Simulation summary

crystal, space group, case, theory, remark, atomic volume [Å³/atom], experimental value
intermetallic Nb₅Ag, Cmmm, under uniaxial strain of -1.5% in the [100] direction, HSEsol, -, 17.2, -
cadmium zinc selenide (CdZn₃Se₄), Amm2, -, DFT-r2SCAN, -, 25.4, -
3R β-CuCNS, R3m, -, DFT-PBEsol, -, 16.6, CuCNS (Pbca): volume 16.53 Å³/atom (diffraction)
magnesium lead selenide (MgPb₂Se₃), P3̄m1, (0001)-plane biaxial strain: -1.2%, PET-OMat-S (machine-learned potential), -, 26.5, -
intermetallic LuScZnIn, I4/mmm, (110)-plane biaxial strain: +1.5%, PET-MAD-S 1.6 (machine-learned potential), -, 21.9, -
rubidium platinum selenide (Rb₂PtSe₂), Immm, (100)-plane biaxial strain: +2.4%, SOGGA, -, 29.5, -
ε-zirconium dihydride, -, -, DFT (LDA), -, 8.8, volume 9.25 Å³/atom (diffraction)
intermetallic Ca₂Cu₃, Immm, -, DFT-r2SCAN, -, 19.8, -
CuAu-ordered copper aluminum sulfide, -, at 9 GPa, DFT-r2SCAN, -, 16.8, CuAlS2 (I-42d) at ambient pressure: volume 18.57 Å³/atom (diffraction)
ZrAu6Al, P4/mmm, -, EAM (force field), doubtful: it relaxed to a cell whose proportions differ from the given one's by over 8%, 18.2, -
intermetallic Ta₂Ru, P3̄m1, -, PET-MAD-S 1.6 (machine-learned potential), -, 16.3, -
titanium zirconium carbide (TiZr₅C₃), R3, -, SG4, -, 16.3, -
MgZnO2, P4/nmm, -, PET-OMat-S (machine-learned potential), -, 9.9, -
AlB₃N₄, P4̄m2, -, PET-OMAD-S (machine-learned potential), -, 6.9, -
chalcopyrite silver indium telluride, -, -, DFT-PBEsol, -, 33.0, volume 33.02 Å³/atom (diffraction)
Al₂Ga₂N₃As, Cmm2, -, HISS, -, 13.1, -
hafnium chromium nitride (Hf₂CrN₃), Immm, (001)-plane biaxial strain: -0.75%, DFT-PBEsol, -, 10.5, -
lanthanum zinc silicide (LaZnSi), P6₃/mmc, -, PBEsol+U, -, 21.7, -
copper aluminum sulfide (Cu₃AlS₄), I4̄2m, -, PET-MAD-S 1.6 (machine-learned potential), -, 17.9, -
Zn5NiV4O16, C2/m, -, DFT-r2SCAN, -, 11.0, -
intermetallic YHfZr, P3m1, -, BEEF-vdW, -, 25.4, -
Al₂Be₂Si₂P₅N, P1, under uniaxial strain of -1.2% in the [100] direction, DFT-PBEsol, -, 15.7, -
Mg₂SeTe, R3̄m, at 2 GPa, PET-OMAD-S (machine-learned potential), -, 22.1, -
scandium zinc aluminum oxide (ScZnAlO₄), R3m, -, DFT (LDA), -, 10.4, -
intermetallic Zr₈LiPdAg₂, I4/mmm, -, DFT-HSE06, -, 20.9, -
Zn3SeTeS, Cc, -, Stillinger-Weber (force field), -, 23.8, -
Sn₂Cu₄S₂Te₃Se, P1, -, DFT-r2SCAN, -, 24.7, -
Sn₂Pb₃SeTe₄, I4mm, -, DFT-HSE06, -, 32.8, -
LAO, R3̄, -, DFT-r2SCAN, -, 12.5, LaAlO3 (Pm-3m): volume 11.11 Å³/atom (diffraction)
AlBr₂I, P1̄, at 2 GPa, rVV10, -, 31.0, -
lithium copper aluminum oxide (LiCuAl₂O₄), R3̄m, superlattice period 2 + 2, DFT-PBEsol, -, 9.9, -
Ta₄Ti₂ZrHfGe₄, Amm2, at 8 GPa, r²SCAN+SOC, -, 17.0, -